First-principles data

Crystal	Space group	Case	experimental value	Theory	Remark	Result
K2NiF4-type Ca2SiO4	I4/mmm	+1% biaxial strain in the (110) plane	-	r2SCAN	-	mean electron effective mass 0.63 electron masses
CdGeSi2O7	#5	-	-	r2SCAN	-	mean electron effective mass 0.37 electron masses
pyrite-type tin dioxide	Pa$\bar{3}$	at 2 GPa	-	PBE	doubtful	hole mass (harmonic mean over directions) 2.667 m_e
Ga$_{2}$InSc$_{2}$Y$_{2}$N$_{7}$	Imm2	+2% biaxial strain in the (010) plane	-	r2SCAN	-	hole mass (harmonic mean over directions) 0.466 m_e; energy relative to the unstrained cell 10.72 meV/atom; mean in-plane stress, positive in tension 6.800 GPa
Si$_{2}$CGe	P3m1	-2.4% uniaxial strain along [0001]	-	LDA (VWN)	-	density of states within about 0.2 eV of the Fermi level 0.204 states/eV per atom; mean Fermi velocity 4.553 10⁵ m/s
nickeline (nickel arsenide)	P6$_{3}$/mmc	+1% biaxial strain in the (10-10) plane	-	PBE	-	lowest optical phonon at the zone centre (negative if imaginary) 119.4 cm⁻¹
niobium-tin (Nb$_{3}$Sn)	Pm$\bar{3}$m	-	Nb3Sn (Pm-3n): volume = 18.49 Å³/atom (diffraction)	PBE	-	volume 18.8 Å³ per atom
CuIn	P3m1	-	-	PBE	-	density 7.796 g/cm³; mean distance to the nearest neighbour 2.634 Å; lattice constant a 3.172 Å; lattice constant c 8.719 Å; mean distance from the Cu site to its 12 nearest neighbours 2.903 Å